First-principles data

Task: estimate the PET-OMat-S (machine-learned potential) result for neutral V_K (9-fold site) in K3P in P63/mmc (24-atom host supercell, K-rich regime).
Answer: energy of formation 0.79 eV

Task: estimate the PBE result for neutral Sn_Au (next to 9 Au and 3 Sn) in zeta′-Au5Sn (cell size N_atoms = 24) (remark: doubtful).
Answer: N(E) within ~0.4 eV of E_F 0.288 states/eV per atom

Task: estimate the HSE06@PBE result for a 2D sheet of S4Se2Sn3 in Cm (2 ML) (remark: doubtful).
Answer: ionisation energy 6.47 eV

Q: What does PBEsol+D3 give for a sheet of GaSe?
A: The electron affinity is 3.90 eV.

Q: What does PBEsol give for Si_Al in AlN3Sc2 in P-3m1 (1-in-4 replacement)?
A: The substitutional energy is 1.31 eV.

Task: estimate the PBEsol result for neutral V_S in SSeW in P-3m1 (24-atom supercell, elemental reference states) (remark: doubtful: it includes the strain energy of another functional's geometry).
Answer: energy of formation 3.47 eV

Task: estimate the PET-OMAD-S (machine-learned potential) result for ferroelectric LiO3Ta in R3c.
Answer: average volume per atom 10.5 Å³/atom
Experiment gives it a volume of 10.56 Å³/atom (diffraction).

Q: What does LDA give for a sheet of HfSnSe2Te2 in Pm (2 layers)?
A: The energy of cleavage is 0.23 J m-2.

Q: What does PBE+D3(BJ) give for a 2D sheet of InScSe3 in P3m1 (number of layers: 1)?
A: The electron effective mass is 0.19 m_e.

Task: estimate the HSE06@PBE result for AlBN2 in Pmc21.
Answer: calculated band-gap energy 5.39 eV

Q: What does r2SCAN give for As_Ge (next to 2 Si and 2 Sn) in ordered Sn0.125Si0.375Ge0.5 in Pmm2 (25% As doping)?
A: The lattice constant a is 3.975 Å, the b-axis length is 8.281 Å, the unit-cell edge length c is 5.631 Å, the average distance from the dopant site to its 4 nearest neighbors is 2.572 Å and the ΔV_atom/V_atom is 1.052 %.

Q: What does PBE give for Cu_Pd in PdPtSi in I-4m2 (1-in-8 replacement) (remark: doubtful: it includes the strain energy of another functional's geometry)?
A: The substitutional energy is 1.06 eV.

Task: estimate the LDA result for a 2D sheet of BiSbTe3 in P2/m (2 ML) (remark: doubtful: it includes the strain energy of another functional's geometry).
Answer: energy of cleavage 0.39 J m-2

Q: What does MACE-MPA-0 (machine-learned potential) give for La2ScTl9 in P-3m1?
A: The enthalpy of formation is -0.27 eV per atom.

Task: estimate the rev-vdW-DF2 result for CuSb4AlTe8 in C2/m.
Answer: average volume per atom 29.5 Å³/atom

Q: What does PBEsol give for a neutral O interstitial in rock-salt MnO in Fm-3m (32-atom cell) (remark: not the ground state)?
A: The N(E) within ~0.4 eV of E_F is 0.613 states/eV per atom, the DOS spin polarization near E_F is 22.76 % and the net spin magnetization integrated over the cell is 68.7 μ_B.

Q: What does EAM (force field) give for FeNi4Pt2 in R-3m?
A: The average volume per atom is 11.9 Å³/atom.

Task: estimate the r2SCAN+rVV10 result for a sheet of InTeI in P21/c (2 layers).
Answer: ionisation energy 6.09 eV

Task: estimate the r2SCAN result for Cl_O (next to 2 Ta) in NbO5Ta in Pm (1-in-20 replacement).
Answer: lattice constant a 3.835 Å, b-axis length 3.900 Å, unit-cell edge length c 6.926 Å, average distance from the dopant site to its 2 nearest neighbors 2.432 Å and ΔV_atom/V_atom 0.925 %

Q: What does r2SCAN give for Mo3TaW4 in Pm?
A: The D_calc is 15.30 g/cm³, the mean nearest-neighbour (NN) spacing is 2.607 Å, the lattice constant a is 5.056 Å, the b-axis length is 5.080 Å, the unit-cell edge length c is 5.089 Å and the angle β between the conventional lattice vectors a and c is 90.01 deg.

Task: estimate the PBE result for P_Se in ordered SnS1.25Se0.5Te0.25 in Cm (1-in-4 replacement).
Answer: substitutional energy 1.62 eV

Task: estimate the PBEsol result for the (110) surface of TaNbC2 in P4/mmm (11.1 Å film).
Answer: work function Φ 3.71 eV

Task: estimate the PBEsol result for ordered In0.4Ga0.6As in Cm.
Answer: average volume per atom 24.8 Å³/atom

Task: estimate the PBEsol result for a neutral C vacancy in TaNbCN in R3m (28-atom cell).
Answer: mean outward relaxation of the nearest neighbours around the defect -0.024 Å and largest displacement of a host atom 0.056 Å